Computed values

With PBEsol, we obtain for GeHf2O6 in C222 (+1.5% biaxial strain in the (100) plane, other dimensions held) a computed smallest direct gap of 4.433 eV.
With PBE+D3(BJ), we obtain for HfZrS4 in P-3m1 (+1.6% biaxial strain in the (0001) plane, other dimensions held) a computed smallest direct gap of 1.346 eV.
With r²SCAN, we obtain for Zr2TiO6 in I4/mmm a volume of 10.4 Å³/atom.
Calculations on AuIn8Sb in C222 with PBEsol (remark: doubtful: it includes the strain energy of another functional's geometry) yield a formation energy of -0.05 eV/atom.
With LDA, we obtain for Cd₄MgSe₂Te₃ in I4̄m2 (under uniaxial strain of +1.5% in the [110] direction) a hole mass (harmonic mean over directions) of 0.176 m_e, an energy relative to the unstrained cell of 0.603 meV/atom and a uniaxial stress, positive in tension of 0.438 GPa.
Calculations on Al₃Ga₃Ni₂Pt₂ in Pm with RPBE yield a formation energy of -0.61 eV/atom.
With LDA, we obtain for Co₂PtPdO₄ in C2/m ((010)-plane biaxial strain: +2%) a volume of 10.0 Å³/atom.
Calculations on a free-standing 2D crystal of GeInSbSe₄ with rev-vdW-DF2 yield a mean distance to the nearest neighbour of 2.739 Å, a height between the outermost atoms of 10.21 Å, a lattice constant a of 3.982 Å and a mean distance from the In site to its 6 nearest neighbours of 2.809 Å.
With PBE+D3(BJ), we obtain for Sn2SSe3 in P3m1 (-1.5% biaxial strain in the (0001) plane) an energy relative to the unstrained cell of 4.522 meV/atom and a mean in-plane stress, positive in tension of -1.963 GPa.
With MACE-MPA-0+D3(BJ) (machine-learned potential), we obtain for CrIn₂O₆ in P3̄1m a volume of 11.9 Å³/atom.
Calculations on ZnMgAsCl in P3m1 (pressurized to 4.5 GPa) with HSE06 yield a computed band gap of 0.45 eV.
Calculations on Na₃ClI₂ in P3̄m1 ((0001)-plane biaxial strain: +1.5%) with PBE yield a lowest optical phonon at the zone centre (negative if imaginary) of 43.05 cm⁻¹ and a mean electronic relative permittivity of 3.085.
With PET-OMat-S (machine-learned potential), we obtain for CuMg in Pm-3m (+1.5% shear strain between [001] and [110]) (remark: without LO-TO splitting) a highest zone-center phonon of 243 cm-1.
Calculations on ordered MoS₁.₅Se₀.₅ in P3m1 (under uniaxial strain of -1.5% in the [11̄00] direction) with rev-vdW-DF2 yield an energy relative to the unstrained cell of 2.616 meV/atom and a uniaxial stress, positive in tension of -3.020 GPa.
Calculations on tetragonal molybdenum dioxide with PBE yield a volume of 11.6 Å³/atom. Experiment gives it a volume of 11.02 Å³/atom (diffraction).
With rev-vdW-DF2, we obtain for FeMnSe₂ in P4̄m2 a density of states within about 0.2 eV of the Fermi level of 0.859 states/eV per atom, a mean Fermi velocity of 2.407 10⁵ m/s, a spin polarisation near the Fermi level of 7.02 % and a largest spin moment on one atom of 1.683 μB.
Calculations on cubic perovskite PbSnO3 in Pm-3m with MS2 yield a computed smallest direct gap of 3.038 eV. Experiment gives PbSnO3 (Fd-3m) a band gap of 2.8 eV (powder, UV-vis diffuse reflectance).
With MACE-MPA-0 (machine-learned potential), we obtain for NbZrN₂ in P4/mmm a volume of 11.6 Å³/atom.
With PBEsol, we obtain for Pt3Cd3SnSb in Pmm2 a density of states within about 0.2 eV of the Fermi level of 0.310 states/eV per atom.
Calculations on TaSi₇C₈ in P3m1 with PET-OMat-S (machine-learned potential) (remark: without LO-TO splitting) yield a highest zone-center phonon of 885 cm-1.
Calculations on Al₄InBN₆ in P3m1 with HSE06@PBE yield a computed smallest direct gap of 2.620 eV.
Calculations on ordered In₀.₅Al₀.₅N in R3m (pressurized to 3 GPa) with PBEsol yield a change in volume of -1.774 %.
Calculations on Y4Se3 in R-3m with PBEsol yield a volume of 24.9 Å³/atom.
With LDA, we obtain for ordered In₀.₃₇₅Al₀.₆₂₅Sb in P3m1 (remark: doubtful: it includes the strain energy of another functional's geometry) a formation energy of -0.11 eV/atom.